r²SCAN+D3(BJ) run on YOBiS2 [P4/nmm] finished: minimum optical phonon frequency ω_min at the Γ point (imaginary modes negative) = 30.28 cm-1
DFT-PBEsol run on MoRhAl [Pmmm] finished: ρ_calc = 7.389 g/cm³, average nearest-neighbor distance ⟨dNN⟩ = 2.526 Å, a-axis length = 2.750 Å, b = 4.108 Å, unit-cell edge length c = 4.492 Å, mean distance between the molybdenum site and the 10 closest atoms = 2.821 Å
DFT-PBEsol run on BiSbSe3, 2D sheet, +1% uniaxial strain along the shortest lattice vector finished: electron affinity χ = 5.07 eV
DFT-PBEsol run on Co3Ni4Cu3 [P3m1], -3% (0001) biaxial strain, out-of-plane dimension fixed finished: magnetic moment = 0.64 μB per atom
r²SCAN+D3(BJ) run on TaZrS4 [P2/m] finished: mean distance between the zirconium site and the 6 closest atoms = 2.552 Å
PET-OMat-S (machine-learned potential) run on CSi3 [P3m1] (remark: without LO-TO splitting) finished: top zone-centre optical mode = 686 cm-1
PET-OMAD-S (machine-learned potential) run on PbZrNSb [P3m1] (remark: without LO-TO splitting) finished: top zone-centre optical mode = 595 cm-1
DFT-PBEsol run on TiSiC2 [P6_3mc] finished: CBM effective mass = 0.35 mₑ
DFT (r2SCAN) run on ZrGe2SiO8 [Amm2] finished: E_form = -2.38 eV per atom
DFT-PBE run on rutile ZnF2 [P42/mnm] finished: ρ_calc = 4.673 g/cm³, average nearest-neighbor distance ⟨dNN⟩ = 2.067 Å, a-axis length = 4.803 Å, unit-cell edge length c = 3.184 Å, mean distance between the zinc site and the 6 closest atoms = 2.072 Å; vs measured: density 4.9 g/cm³ (tetragonal), a = 4.7, c = 3.13 Å (rutile)
PBE0+D3(BJ)-ATM run on InGa3Se3S [P3m1], uniaxially strained by +4.5% along [1-100], zero transverse strain finished: computed bandgap = 1.64 eV
DFT (LDA) run on CdZnF4 [Cmmm] finished: computed min. direct gap = 2.767 eV
DFT (r2SCAN) run on Au [Im-3m] finished: average band velocity magnitude at EF = 14.64 10⁵ m/s, elastic modulus C11 = 144.2 GPa, elastic modulus C12 = 154.1 GPa, elastic modulus C44 = 54.86 GPa
SevenNet-l3i5 (machine-learned potential) run on ZrNbN2 [P-6m2], -3% biaxial strain in the (0001) plane finished: minimum optical phonon frequency ω_min at the Γ point (imaginary modes negative) = 165.0 cm-1
DFT (LDA) run on zinc monoxide [P4/mmm], (001) plane strained biaxially by -3% finished: E(ε) − E(0) = 50.05 meV/atom, average in-plane stress (σxx + σyy)/2 (tensile > 0) = -21.83 GPa
vdW-DF-cx run on Ru8GeSi7 [R3] (remark: doubtful: the gap is so narrow that the bands may be inverted) finished: CBM effective mass = 1.33 mₑ
DFT-PBE run on GaVC2 [P3m1] finished: hole effective mass (harmonic mean over directions) = 0.789 mₑ
DFT-PBEsol run on GeSi9 [I-4] finished: cell volume per atom = 20.3 A^3/atom
DFT-PBEsol run on TiNbO4 [P-4m2], at 1.5 GPa finished: cell volume per atom = 10.0 A^3/atom
DFT-PBEsol run on YAl2Si2 [P-3m1] finished: ρ_calc = 3.365 g/cm³, average nearest-neighbor distance ⟨dNN⟩ = 2.583 Å, a-axis length = 4.179 Å, unit-cell edge length c = 6.493 Å, mean distance between the yttrium site and the 6 closest atoms = 2.934 Å; vs measured: a = 4.195, c = 6.581 Å (powder, X-ray diffraction)
DFT (LDA) run on zirconium(IV) silicate [Amm2] finished: CBM effective mass = 0.67 mₑ
DFT-PBEsol run on HfZr3TiN5 [Cm], -1.2% [001] uniaxial strain finished: a-axis length = 10.50 Å, b = 3.184 Å, unit-cell edge length c = 7.671 Å, ρ_calc = 8.449 g/cm³, average nearest-neighbor distance ⟨dNN⟩ = 2.203 Å, shortest N–X distance (X in the first shell) = 2.165 Å
PET-MAD-S 1.6 (machine-learned potential) run on Li3BiAs2Cl2 [Fmm2], at 3 GPa finished: cell volume per atom = 19.5 A^3/atom
hybrid DFT (HSE06) run on GaAlAsSb [P3m1] finished: computed min. direct gap = 0.831 eV
MACE-MPA-0+D3(BJ) (machine-learned potential) run on MgSn5O6 [Cm] finished: B0 = 49 GPa
hybrid DFT (HSE06) run on HfZrNb2O8 [Amm2] finished: computed bandgap = 0.00 eV
DFT-PBE run on Cu2PbNP [P4/mmm] finished: cell volume per atom = 16.4 A^3/atom
DFT (r2SCAN) run on Zn2SSe [P-4m2] (remark: doubtful: it includes the strain energy of another functional's geometry) finished: E_form = -0.91 eV per atom
DFT-PBEsol run on Mg2SnGeN4 [Pc], (001) plane strained biaxially by +1% finished: hole effective mass (harmonic mean over directions) = 0.487 mₑ, E(ε) − E(0) = 1.826 meV/atom, average in-plane stress (σxx + σyy)/2 (tensile > 0) = 2.415 GPa
DFT-PBE run on CuInS2 [P63/mmc] finished: CBM effective mass = 0.20 mₑ; vs measured: CuInS2 (I-42d): electron mass 0.16 m_e
DFT (LDA) run on AuZnGaAs2 [P2/m] finished: DOS within ~0.2 eV of EF = 0.306 states/eV per atom
DFT (r2SCAN) run on Ba2SbPO6 [Fm-3m] finished: cell volume per atom = 13.3 A^3/atom